CaH4O2BrCl [Cm] was studied in SOGGA11-X, where its volume equals 18.1 Å³/atom.
In experiments on In2SrP2 (P63/mmc), the volume is 25.86 Å³/atom (90 K, diffraction). rhombohedral In2SrP2 [R-3m] was studied in PET-OMat-S (machine-learned potential), where its volume equals 26.9 Å³/atom.
BaAl2Sn3 [P6/mmm] was studied in SevenNet-0 (machine-learned potential), where its elastic constant C44 equals 7.06 GPa, its Poisson's ratio (Hill average) equals 0.399, its longitudinal speed of sound in a polycrystal equals 3.278 km/s, its transverse speed of sound in a polycrystal equals 1.344 km/s and its elastic Debye temperature equals 149.4 K.
Within r2SCAN meta-GGA, BaY4Ca [P4/mmm] is found to have a density of states within about 0.2 eV of the Fermi level of 1.911 states/eV per atom, a shear modulus (Hill average) of 8.40 GPa, a Young's modulus (Hill average) of 22.63 GPa, an elastic constant C11 of 45.70 GPa, an elastic constant C12 of 6.02 GPa and an elastic constant C13 of 21.98 GPa.
Within vdW-DF-cx, orthorhombic W5Sc [Cmmm] is found to have a calculated band gap of 0.00 eV.
cubic KRbCsP [F-43m] was studied in r2SCAN meta-GGA, where its density equals 3.375 g/cm³, its mean distance to the nearest neighbour equals 3.585 Å, its lattice constant a equals 8.280 Å and its mean distance from the P site to its 8 nearest neighbours equals 3.585 Å.
Experiment gives HfB2 (P6/mmm) a band gap of 0 eV (a metal, no gap). Within HSEsol+SOC, AlB2-type hafnium diboride [P6/mmm] is found to have a calculated band gap of 0.00 eV.
Within r2SCAN meta-GGA, trigonal CuAs [P-3m1] is found to have a volume of 17.6 Å³/atom.